When RbAlSi in P-6m2 is calculated with rSCAN, the ΔE_f is -0.1 eV/atom.
We ran PET-OMAD-S+D3(BJ) (machine-learned potential) on Bi1 Sb1 Te3 in Cm, monoclinic and found that its ΔE_f is -0.1 eV/atom.
When Lu2 O6 Ti1 Zn1 in R-3, rhombohedral is calculated with GGA-PBEsol, the ΔE_f is -3.0 eV/atom.
When Au1 Ba1 Pb3 in I4mm, tetragonal is calculated with HSE, the ΔE_f is -0.4 eV/atom.
We ran GGA-PBEsol on Al1 Pd3 in Pm-3m, cubic and found that its ΔE_f is -0.6 eV/atom.
We ran r²SCAN on Ir1 Ti3 in Cmcm, orthorhombic and found that its ΔE_f is -0.6 eV/atom.
We ran r²SCAN on Cd2Hg2ZnSTe4 in Cm and found that its ΔE_f is -0.4 eV/atom.
When Br3 Cl2 Cs2 I1 Th1 in Fmm2, orthorhombic is calculated with optB88-vdW (remark: doubtful: it includes the strain energy of another functional's geometry), the ΔE_f is -2.2 eV/atom.
We ran rVV10 on ordered BeTe0.25S0.75 in Pm, monoclinic and found that its ΔE_f is -0.8 eV/atom.
When ordered Mg0.5Zn0.5S0.875Se0.125 in P3m1, trigonal is calculated with r2SCAN-L (remark: doubtful: it includes the strain energy of another functional's geometry), the ΔE_f is -1.2 eV/atom.
When ordered Al1.5Ga0.5Te3 in P1, triclinic is calculated with GGA-PBEsol, the ΔE_f is -0.3 eV/atom.
We ran DFT-LDA on HfPtSi in Pnma and found that its ΔE_f is -1.2 eV/atom.
When Hg2 In3 Na3 Te8 in P-4, tetragonal is calculated with SevenNet-l3i5 (machine-learned potential), the ΔE_f is -0.5 eV/atom.
When BaMgZn2Al2 in P-3m1 is calculated with MS2 (remark: doubtful: it includes the strain energy of another functional's geometry), the ΔE_f is -0.2 eV/atom.
We ran r²SCAN on ordered Mg0.75Zn0.25O in P4/nmm, tetragonal and found that its ΔE_f is -2.7 eV/atom.
We ran DFT-LDA on KICl2 (potassium dichloroiodate) in P63/mmc, hexagonal and found that its ΔE_f is -1.3 eV/atom.
We ran GGA-PBEsol on Co1 Ge1 Si1 in F-43m, cubic and found that its ΔE_f is -0.3 eV/atom.
When ordered WSeS0.5Te0.5 in Cm, monoclinic is calculated with vdW-DF-C09 (remark: doubtful: it includes the strain energy of another functional's geometry), the ΔE_f is -0.5 eV/atom.
When Ag1 Sn2 Y1 in P4/mmm, tetragonal is calculated with DFT-LDA, the ΔE_f is -0.5 eV/atom.
We ran GGA-PBEsol on SO2 (sulfur dioxide) in Ima2, orthorhombic (remark: doubtful) and found that its ΔE_f is -1.1 eV/atom.
We ran SCAN+rVV10 on Al1 Pt2 V1 in Fm-3m, cubic and found that its ΔE_f is -0.9 eV/atom.
Measurements on KO3 (I4/mcm) find a formation enthalpy of -260 kJ/mol (at 298.16 K). When KO3 in P21 is calculated with DFT-LDA, the ΔE_f is -0.8 eV/atom.
We ran WC on Cd1 Hg1 Te3 Zn1 in Imm2, orthorhombic and found that its ΔE_f is -0.3 eV/atom.
When ordered Mg0.75Hg0.25O in C2/m, monoclinic is calculated with GGA-PBEsol, the ΔE_f is -2.0 eV/atom.
When Mg1 Sn2 Y1 in I4/mmm, tetragonal is calculated with r²SCAN, the ΔE_f is -0.4 eV/atom.
When Al1 F1 Hg1 S1 in P3m1, trigonal is calculated with r²SCAN (remark: doubtful: it includes the strain energy of another functional's geometry), the ΔE_f is -1.6 eV/atom.
We ran MACE-MPA-0 (machine-learned potential) on O4 Pb3 Sr1 in I4mm, tetragonal and found that its ΔE_f is -1.6 eV/atom.
We ran RPA@r2SCAN on Li2CdZnP2 in R3m and found that its ΔE_f is -0.6 eV/atom.
When Ca1 Ni1 Rh1 Sn2 in I-4m2, tetragonal is calculated with SOGGA, the ΔE_f is -0.5 eV/atom.
We ran GGA-PBEsol on GdSnS in P4/nmm and found that its ΔE_f is -1.2 eV/atom.
We ran r²SCAN on Hf1 Mg1 O4 Zn1 in Cm, monoclinic and found that its ΔE_f is -2.9 eV/atom.
When F6 Ge1 In1 Li1 in P312, trigonal is calculated with r2SCAN+SOC, the ΔE_f is -2.6 eV/atom.